DFT results

wurtzite gallium nitride, +2% strain applied along the [0001] axis
functional: PET-OMAD-S (machine-learned potential)
V/N: 11.5 A^3/atom
lab value: unstrained GaN (P63mc): volume = 11.52 Å³/atom (diffraction)

GeSi6 (space group R3m), biaxially strained by +1% in the (0001) plane
functional: TPSS
calculated band gap: 0.54 eV

ScGaO3 (space group R32)
functional: r²SCAN
lowest zone-center optical phonon frequency (negative if imaginary): 174.7 cm-1

BiTeF (space group P6_3mc)
functional: PET-MAD-S 1.6+D3(BJ) (machine-learned potential)
V/N: 27.1 A^3/atom

LiCrRu2 (space group Fm-3m)
functional: r²SCAN
mean density of states in a window of roughly ±0.2 eV centred on EF: 0.772 states/eV per atom
average vF: 3.700 10⁵ m/s
isotropic shear modulus μ (Hill approximation): 82.58 GPa
Young's modulus (Voigt–Reuss–Hill average): 220.7 GPa
C11: 328.2 GPa
C12: 172.8 GPa

hexagonal potassium antimonide
functional: revPBE
remark: without LO-TO splitting
highest optical phonon frequency at Γ: 131 cm-1

YSc2GaN4 (space group I4/mmm)
functional: r²SCAN
V/N: 11.9 A^3/atom

cubic perovskite lead metastannate, optimization started from an orthorhombic Pmmm cell
functional: GGA-PBE
energy difference ΔE with respect to the Pm-3m phase: 0.00 meV/atom

Bi2MnFeO6 (space group R3), biaxially strained by +2% in the (0001) plane
functional: GGA-PBEsol
ε⊥ (normal to the (0001) plane): -2.549 %

cubic perovskite CsCdF3 (space group Pm-3m)
functional: LDA
calculated lowest direct band-gap energy E_dir: 4.275 eV

rhombohedral potassium hexafluoroarsenate
functional: r²SCAN
bulk elastic modulus: 23 GPa

CdGeN2 (space group P3m1)
functional: GGA-PBE
remark: without LO-TO splitting
highest optical phonon frequency at Γ: 801 cm-1

ZrSn3S8, 2D sheet, in-plane εxx = εyy = -2.4%
functional: GGA-PBE
valence band maximum below the vacuum level: 6.53 eV

SnSi4C5 (space group R3m), biaxially strained by +0.5% in the (0001) plane
functional: GFN1-xTB (tight binding)
electron effective mass: 0.66 m₀

GdIrSi3 (space group I4mm)
functional: MACE-MPA-0 (machine-learned potential)
ΔEf: -0.82 eV atom⁻¹

body-centered tetragonal indium
functional: GGA-PBEsol
bulk elastic modulus: 45 GPa
lab value: bulk modulus = 41.1 GPa (tetragonal, 298 K)

CaSn2ZnO4 (space group P4mm)
functional: LDA
calculated band gap: 1.54 eV

GePS3 (space group Pc)
functional: rVV10
ΔEf: -0.38 eV atom⁻¹

3C-silicon carbide (space group F-43m), biaxially strained by -0.5% in the (001) plane
functional: PET-MAD-S 1.6 (machine-learned potential)
strain energy per atom: 0.637 meV/atom
⟨σ∥⟩ (tension positive): -1.989 GPa

GeScInS4 (space group R3m)
functional: rVV10
remark: doubtful: the gap is so narrow that the bands may be inverted
directionally averaged hole effective mass (harmonic mean): 0.689 m₀

GaAl4P5 (space group Imm2)
functional: LDA
directionally averaged hole effective mass (harmonic mean): 0.306 m₀

KNaBi2Hf4O12 (space group Pmm2)
functional: GGA-PBEsol
longest O–neighbour distance in the first coordination sphere: 2.184 Å

manganese selenide (space group P6_3/mmc), biaxially strained by +1% in the (10-10) plane
functional: GGA-PBEsol
V/N: 17.9 A^3/atom
lab value: unstrained MnSe (P63mc): volume = 24.70 Å³/atom (diffraction)

HfZrO4 (space group P-4m2), -2% biaxial strain in the (001) plane
functional: GGA-PBE
strain energy per atom: 15.88 meV/atom
⟨σ∥⟩ (tension positive): -11.56 GPa

Cu2Cd3P10 (space group R3m), +1% strain applied along the [1-100] axis
functional: GGA-PBEsol
remark: doubtful
electron effective mass: 0.22 m₀

BaTiGa4 (space group P6/mmm)
functional: GGA-PBEsol
V/N: 21.1 A^3/atom

BaCaTi2O6 (space group Pm), at p = 12 GPa
functional: GGA-PBEsol
V/N: 11.4 A^3/atom

Ba3Ti2SnO9 (space group Cmmm)
functional: GGA-PBEsol
length of lattice vector a: 5.692 Å
lattice parameter b: 17.08 Å
lattice constant c: 4.038 Å
theoretical density: 6.518 g/cm³
avg. NN distance rNN: 2.148 Å

Mn3Sn (space group P6_3/mmc), biaxially strained by +1.6% in the (0001) plane
functional: PET-OMat-S (machine-learned potential)
V/N: 13.4 A^3/atom

MoRu2IrO8 (space group Imm2), at p = 10 GPa
functional: r²SCAN
mean density of states in a window of roughly ±0.4 eV centred on EF: 0.379 states/eV per atom

PdCu5Sn2 (space group Pm), +1% uniaxial strain along [100]
functional: LAK
mean density of states in a window of roughly ±0.2 eV centred on EF: 0.282 states/eV per atom

GeBi4Te7 (space group P-3m1)
functional: r2SCAN+rVV10
calculated lowest direct band-gap energy E_dir: 0.604 eV
lab value: band gap = 0.22 eV (0 K)